Computed values

CuCo (space group P-6m2), (11-20) facet, 6.1 Å thick film by PBEsol => work function 4.59 eV
Ti2CN (space group R-3m), (10-10) facet, 5.2 Å thick film by optB86b-vdW => work function 4.16 eV
C (carbon) (space group R-3m), isolated sheet, thickness of 2 layers by LDA (remark: doubtful) => work function 4.57 eV [observed: C (graphene, P63/mmc): work function 4.6 eV (monolayer)]
ZnPd2Ti (space group P4/mmm), (110) facet, 6.8 Å thick film by PBE => work function 4.10 eV
BiInNi2 (space group Pmn2_1), (100) facet, 4.0 Å thick film by optB88-vdW => work function 4.06 eV
LuHf2Zr (space group P-6m2), (11-20) surface, 4.8 Å film by PBEsol => work function 3.30 eV
SnFe3, thin film exposing the (0001) face, roughly 8 angstroms thick by PBE => work function 4.52 eV
Sc2TaNbN4 (space group P-6m2), (11-20) surface, 6.2 Å film by PBE => work function 3.34 eV
Mo2W3 (space group C2/m), (110) facet, 8.4 Å thick film by PBEsol => work function 4.32 eV
RuWO4, thin film exposing the (100) face, thickness ≈ 10 Å, indexed as {110} in the underlying tetragonal cell, S substituted for the outermost O by LDA => work function 5.07 eV
Co3Fe (space group P-6m2), (11-20) facet, 3.7 Å thick film by revPBE => work function 3.05 eV
rutile iridium oxide, (100) facet, 9.0 Å thick film by PBEsol => work function 6.29 eV